[optB88-vdW] rock salt CaS in Fm-3m: calculated band-gap energy = 2.36 eV; vs expt.: band gap 4.43 eV (NaCl type, single crystal, 2 K, indirect, X conduction band to Gamma valence band)
[hybrid DFT (HSE06)] LaB6 in Pm-3m, based on the r2SCAN crystal structure: calculated band-gap energy = 0.00 eV
[r2SCAN0] KZn4(BO3)3 in P2/c, based on the r2SCAN crystal structure: calculated band-gap energy = 5.80 eV
[LC-ωPBE] α-BaZn2As2, based on the r2SCAN crystal structure: calculated band-gap energy = 4.69 eV; vs expt.: BaZn2As2 (tetragonal ThCr2Si2-type (beta), I4/mmm): band gap 0.23 eV (ceramic, four-probe dc conductivity)
[r2SCAN+rVV10] rhombohedral CrBr3: calculated band-gap energy = 2.02 eV; vs expt.: optical gap 1.48 eV (1.6 K, photoluminescence)
[G0W0@r2SCAN] Rb5Li6B11O22 in C2, based on the r2SCAN crystal structure: calculated band-gap energy = 7.72 eV
[r2SCAN+D4] Tl4CdI6 in P4/mnc: calculated band-gap energy = 2.56 eV; vs expt.: band gap 2.8 eV
[HISS] Bi6Cu3S10I in Pnma, based on the r2SCAN crystal structure: calculated band-gap energy = 1.68 eV
[DFT (LDA)] Mn2ZnAs2 in P-3m1 (remark: it relaxed far from the starting structure): calculated band-gap energy = 0.00 eV
[DFT-PBEsol] K2CuNbS4 in Fddd: calculated band-gap energy = 1.95 eV
[HISS] Ba3InS4Cl in I4/mcm, r2SCAN+rVV10 optimized structure: calculated band-gap energy = 4.31 eV
[B3LYP] La2ZrS5 in Pnma, based on the r2SCAN crystal structure: calculated band-gap energy = 2.39 eV
[DFT (r2SCAN)] calcite-type VBO3 in R-3c: calculated band-gap energy = 0.35 eV
[AM05] olivine-type BeAl2O4: calculated band-gap energy = 6.35 eV; vs expt.: band gap 9.0 eV (approximate value)
[TASK] orthorhombic ZnSb in Pbca, on the r2SCAN structure: calculated band-gap energy = 0.64 eV; vs expt.: band gap 0.56 eV (orthorhombic, 0 K)
[CAM-B3LYP] marcasite-type RuAs2 in Pnnm, on the r2SCAN structure: calculated band-gap energy = 3.33 eV; vs expt.: band gap 0.69 eV (powder, temperature-dependent resistivity)
[HSE06 with spin-orbit coupling] SrSn2Se4 in Fdd2, r2SCAN+rVV10 optimized structure (remark: it relaxed far from the starting structure): calculated band-gap energy = 1.87 eV
[DFT (LDA)] δ-NaAsSe2: calculated band-gap energy = 0.86 eV; vs expt.: NaAsSe2 (gamma, monoclinic Pc): band gap 1.87 eV (powder, 300 K, diffuse reflectance)
[QSGW with the vertex] Tl2Hg3Se4 in C2/c, r2SCAN+rVV10 optimized structure: calculated band-gap energy = 1.96 eV; vs expt.: optical gap 1.57 eV (at an unstated temperature)
[hybrid DFT (HSE06)] diamond cubic Si in Fd-3m, based on the r2SCAN crystal structure: calculated band-gap energy = 1.16 eV; vs expt.: band gap 1.14 eV (diamond, 298 K)
[r2SCANh] HgIn2Te4 in I-42m, r2SCAN+rVV10 optimized structure: calculated band-gap energy = 1.33 eV; vs expt.: band gap 0.9 eV (defect stannite, single crystal, 300 K, direct, E perpendicular to c, electroreflectance)
[DD-RSH-CAM with spin-orbit coupling] NaBa2Cu3S5 in C2/m, on the r2SCAN structure: calculated band-gap energy = 2.29 eV
[PBE0] HgCl2 in Pnma (remark: it relaxed far from the starting structure): calculated band-gap energy = 5.19 eV; vs expt.: optical gap 4.45 eV (300 K, optical absorption edge)
[vdW-DF-cx] K2Mn(SO4)2·2H2O in P-1: calculated band-gap energy = 2.65 eV
[PBE0] thortveitite-type Mn2P2O7 in C2/m: calculated band-gap energy = 6.15 eV
[DD-RSH-CAM with spin-orbit coupling] Bi2CdS4 in C2/m, on the r2SCAN+rVV10 structure: calculated band-gap energy = 1.59 eV
[BLYP] scheelite-type PbWO4: calculated band-gap energy = 3.50 eV; vs expt.: band gap 3.9 eV (scheelite)
[optB86b-vdW] CoF2 in P4_2/mnm: calculated band-gap energy = 0.38 eV
[hybrid DFT (HSE06)] Cs2Hg3I8 in Cm (remark: it relaxed far from the starting structure): calculated band-gap energy = 2.82 eV
[SCAN] NdGaO3 in Pnma (remark: 4f levels left out): calculated band-gap energy = 4.43 eV; vs expt.: band gap 3.8 eV (single crystal)
[DD-r2SCANH with spin-orbit coupling] half-Heusler LiZnP, based on the r2SCAN crystal structure: calculated band-gap energy = 2.08 eV; vs expt.: band gap 2.04 eV (half-Heusler)
[mBJ] alpha-SrAl2O4, based on the r2SCAN crystal structure: calculated band-gap energy = 6.67 eV; vs expt.: optical gap 6.5 eV (onset of fundamental absorption in VUV spectra)